First-principles data

crystal	space group	system	theory	remark	result	experiment
SbSiTe3	R-3	-	PBEsol	-	frequency shift per unit pressure of the highest Gamma-point phonon 1.89 cm⁻¹ per GPa; −∂ln ω/∂ln V of the highest-frequency phonon at Γ 0.08; pressure coefficient of the highest-frequency Raman mode 1.89 cm⁻¹ per GPa; min. mode Gruneisen parameter at Γ (wavenumbers over 50 cm⁻¹) 0.03; bulk modulus from hydrostatic compression 20 GPa; maximum phonon frequency ω_max at the Gamma point (no NAC) 489 cm^-1	-
LaCuGa2 intermetallic	Cmmm	-	r2SCAN	-	heat of formation -0.6 eV per atom	-
hafnium copper silicide HfCuSi2	P4/nmm	-	the Boltzmann equation for a metal (r2SCAN, scaled by Ziman's formula, with PBEsol's spin-orbit correction)	-	ρ_ph(77 K) from Ziman's formula (r2SCAN, with any SOC correction) 2.33 micro-ohm cm	-
alpha-Al2O3	-	-	HSE06	-	calculated energy gap 8.1 eV	band gap 8.8 eV
Ruddlesden–Popper SrNd2Al2O7	-	(001) facet	r2SCAN+rVV10	-	surface energy σ 1.5 J/m2	-
Na2Tl3Bi intermetallic	C2/m	-	Meep, on r2SCAN+rVV10	-	wire grid polarizer contrast ratio at 248 nm 13.8 dB; 248 nm transmittance as a wire-grid polarizer 40 %	-
lanthanum copper antimonide LaCuSb2	P4/nmm	-	r2SCAN	-	ρ 7.37 g/cm³; energy above the convex hull of competing phases -12 meV/atom; cohesive energy (E_coh) 4.06 eV per atom; DOS at the Fermi level 0.37 per eV per atom	-
B20 TcSi	-	(210) facet	r2SCAN	-	surface energy σ 2.6 J/m2	-
zinc vanadium nitride Zn2VN3	Cmc21	-	r2SCAN+rVV10	-	ρ 5.45 g/cm³; energy above the convex hull of competing phases -113 meV/atom; cohesive energy (E_coh) 4.42 eV per atom	-
Cs2Gd4Cu4S9	C2/m	-	r2SCAN	-	magnetic moment per atom 0.0 μB per atom	-
calcium uranium oxide Ca2UO5	P21/c	-	r2SCAN	-	ρ 5.67 g/cm³; energy above the convex hull of competing phases 26 meV/atom; cohesive energy (E_coh) 6.40 eV per atom	density 5.55 g/cm³ (294.65 K)
zinc aluminum sulfide Zn2Al2S5	P21	-	time-dependent r2SCAN	-	main EELS peak energy (TDDFT) 18.4 eV	-
radium strontium titanium oxide RaSrTi2O6	I4mm	-	r2SCAN+rVV10	-	magnetic moment per atom 0.0 μB per atom	-
scandium titanium nitride Sc2TiN3	C2/m	spin-orbit: if heavy	r2SCAN with the coupling to phonons	-	γ (r2SCAN, with SOC correction if any) 4.51 mJ/(mol K²)	-
zirconium niobium indium carbide ZrNb3In2C2	P3m1	(10-10) facet	r2SCAN	-	surface energy σ 1.8 J/m2	-
scandium sulfide Sc4S3	Pm-3m	-	r2SCAN	-	magnetic moment per atom 0.0 μB per atom	-
Pt3Au intermetallic	Pm-3m	-	r2SCAN	-	spin polarization of the current (negative for minority spin) 0.00 %; minimum plasma frequency over all directions 6.89 eV; free-carrier plasma frequency along the direction where it is highest 6.89 eV; resistivity–MFP product 6.5 10⁻¹⁶ Ω m²; ρ × λ (best axis) 6.5 10⁻¹⁶ Ω m²; ρ × λ (worst-case axis) 6.5 10⁻¹⁶ Ω m²	-
Ba3GeO4	Pnma	-	r2SCAN with the gap of HSE06, with independent particles	-	highest principal refractive index n_max (λ → ∞) 2.03; oscillator energy in the single-oscillator model of refractive index dispersion 6.9 eV	-
YRhGa intermetallic	Pnma	(201) facet	r2SCAN	-	E_vac − E_F 3.6 eV	-
potassium sulfide K2S3	Cmc21	-	r2SCAN+rVV10	-	bulk modulus 22 GPa	-
ScGa2	Cmmm	-	r2SCAN	-	unscreened plasma frequency ω_p from the r²SCAN functional 4.90 eV; line resistivity at 8 nm linewidth and 300 K (square cross-section, r2SCAN) 31.1 micro-ohm cm; resistivity due to phonon scattering at 77 K, calculated with Ziman's formula 3.62 micro-ohm cm; τ_Drude (300 K, r2SCAN) 9.4 fs; temperature coefficient of the phonon-limited resistivity at 300 K in r2SCAN 0.361 % per K; resistivity anisotropy ρ_max/ρ_min (r2SCAN) 1.53	-
Ca4Bi2O9	P-3c1	-	r2SCANh	-	calculated E_g (direct) 3.10 eV; calculated fundamental gap including spin–orbit effects 3.06 eV; ρ 5.58 g/cm³; energy above the convex hull of competing phases 7 meV/atom	-
calcium silver tin sulfide CaAg2SnS4	I-42m	-	r2SCAN+rVV10	-	calculated energy gap 1.4 eV	-
BaCaSn	Pnma	-	r2SCAN	-	clamped-ion permittivity ε_∞ computed with the r2SCAN functional 14.15	-
praseodymium copper silicide Pr3Cu4Si4	Immm	-	r2SCAN	4f levels left out	calculated energy gap 0.0 eV	-
CaLa2Co	R3m	-	r2SCAN	the magnetic order is undecided	largest local moment 0.08 Bohr magnetons; spontaneous magnetization 0.03 T; magnitude of the spin polarisation of the Fermi-level density of states 2 %	-
Cr8Re intermetallic	I4/mmm	-	r2SCAN	-	magnetic moment per atom 0.0 μB per atom	-
NiWO4	P2/c	-	r2SCAN+U	-	phonon mean free path at 50% cumulative lattice thermal conductivity at 300 K (BTE, r2SCAN+U) 37.9 nm; four-phonon scattering fraction for heat-carrying modes at 300 K from the Boltzmann transport equation with r2SCAN+U 3.5 %; increase in κ_L for isotopically pure versus natural material at 300 K in r2SCAN+U 0.88 %	-
magnesium manganese oxide Mg3MnO4	I4/mmm	-	r2SCAN+U	-	ρ 4.06 g/cm³; energy above the convex hull of competing phases 24 meV/atom	-
monoclinic MnV2O6	-	-	r2SCAN+U	-	heat of formation -2.3 eV per atom	formation enthalpy -477.9 kcal/mol (298 K, calorimetry)
MnZn8 intermetallic	I4/mmm	(100) facet	r2SCAN	-	surface energy σ 1.0 J/m2	-
rhombohedral LaGaO3	R-3c	-	r2SCAN	-	phononic thermal conductivity κ_ph parallel to the crystallographic a axis at 300 K from the BTE at the r2SCAN level 3.06 W/(m·K); κ_lat,b (300 K, BTE, r2SCAN) 3.06 W/(m·K); c-axis lattice thermal conductivity at 300 K from the Boltzmann transport equation with r2SCAN 3.96 W/(m·K); phonon mean free path at 50% cumulative lattice thermal conductivity at 300 K (BTE, r2SCAN) 2.7 nm; directionally averaged lattice thermal conductivity κ_l at 300 K for a monoisotopic composition (Peierls–Boltzmann equation, r2SCAN) 3.37 W/(m·K); Γ_4ph/Γ_total of heat-carrying phonons at 300 K (r2SCAN, BTE) 18.1 %	-